Ba3Al6Si2O16 (space group C2) by r²SCAN → volume per atom 15.0 Å3/atom
LiScNiGa (space group F-43m, no. 216) by r²SCAN → volume per atom 14.2 Å3/atom
bismuth oxyselenide (space group I4/mmm, no. 139) by r²SCAN → volume per atom 18.6 Å3/atom; vs observed: volume = 18.49 Å³/atom (diffraction)
CdI (space group P63/mmc, no. 194) by HSE06+D3 → volume per atom 35.6 Å3/atom